Calculated properties

Measurements on HfN (Fm-3m) find a formation enthalpy of -368.84 kJ/mol (298 K). We ran AM05 on hafnium(III) nitride (P6_3/mmc, hexagonal) and found that its enthalpy of formation is -1.81 eV atom⁻¹. We ran HSE06@PBE on Na3TaNb2O9 (P-3m1) (at 10 GPa) and found that its calculated band gap is 3.77 eV. When GaBNP (P-6m2, hexagonal) is calculated with PBE+D3(BJ), the lattice parameter a is 3.201 Å, the c-axis lattice parameter is 6.965 Å, the volumetric mass density is 3.373 g/cm^3 and the average nearest-neighbor distance is 1.848 Å. Measurements on HgTe (zinc blende, F-43m) find a highest zone-centre phonon of 116 cm⁻¹ (film, 1.5 K, resonant Raman scattering). When zinc-blende mercury(II) telluride (uniaxial strain ε = +0.8% along [001]) is calculated with DFT-PBEsol (remark: without LO-TO splitting), the highest-frequency Γ mode without LO–TO splitting is 110 1/cm. We ran DFT-PBE on HgZnSe2 (P3m1, trigonal) (uniaxial strain ε = -2% along [0001]) and found that its cell volume per atom is 27.4 A^3/atom. Experiment gives unstrained CrMnO4 (Cmcm) a volume of 12.84 Å³/atom (298 K, diffraction). We ran MACE-MPA-0 (machine-learned potential) on CrMnO4 (Cmmm, orthorhombic) (uniaxial strain ε = +0.8% along [001]) and found that its cell volume per atom is 9.9 A^3/atom. When unstrained TiO2 (rutile, P42/mnm) is measured, the band gap is 3.0 eV. When titanium(IV) oxide (P4_2/mnm, tetragonal) (in the GeO2 lattice) is calculated with GW (G0W0 from PBE), the calculated band gap is 3.41 eV. We ran DFT-PBEsol on InGa2Sb3 (P3m1) and found that its bulk modulus B is 48 GPa.